Simulation summary

In the lab, NaGe3P3 (Pmc21) shows a = 3.628, b = 8.407, c = 10.332 Å (93 K, diffraction, on the paper's own axes). At the PBE0 level, NaGe3P3 (Pmc21, No. 26) shows a lattice constant a of 3.621 Å, a lattice constant b of 8.448 Å and a lattice constant c of 10.456 Å. In experiments on TiF3 (R-3c), a = 5.44, c = 13.61 Å (VF3 type). According to rVV10, rhombohedral titanous fluoride has a lattice constant a of 5.549 Å and a lattice constant c of 13.680 Å. Experimentally, SiSe2 (Ibam) has a = 5.998 Å (structure determination, on the paper's own axes). According to MS2, orthorhombic silicon(IV) selenide has a lattice constant a of 6.567 Å, a lattice constant b of 9.877 Å and a lattice constant c of 5.936 Å. When CaWO4 (I41/a) is measured, a = 5.243, c = 11.376 Å (scheelite, single crystal, single-crystal X-ray diffraction). According to DFT (LDA), calcium wolframate (CaWO4) (I41/a, No. 88) has a lattice constant a of 5.152 Å and a lattice constant c of 11.016 Å. As measured, CdCs2Ge3S8 (P212121) has a = 7.419, b = 12.51, c = 17.084 Å (293 K, diffraction, on the paper's own axes). According to AM05, CdCs2Ge3S8 (P212121, No. 19) has a lattice constant a of 7.499 Å, a lattice constant b of 13.687 Å and a lattice constant c of 17.126 Å. Measurements on Ni3MgC (Pm-3m) find a = 3.812 Å (powder). According to r2SCAN+rVV10, Ni3MgC (Pm-3m, No. 221) has a lattice constant a of 3.774 Å. In experiments on Sm2O3 (C2/m), a = 14.16, b = 3.621, c = 8.84 Å (powder X-ray diffraction, on the paper's own axes). According to DFT-PBEsol, Sm2O3 (C2/m) has a lattice constant a of 14.115 Å, a lattice constant b of 3.596 Å and a lattice constant c of 8.800 Å. In the lab, NdScO3 (Pnma) shows a = 5.776, b = 8.003, c = 5.576 Å (orthorhombic perovskite, Pnma setting, powder X-ray diffraction, on the paper's own axes). According to r2SCANh, neodymium scandium oxide (NdScO3) (Pnma, No. 62) has a lattice constant a of 5.791 Å, a lattice constant b of 8.006 Å and a lattice constant c of 5.569 Å.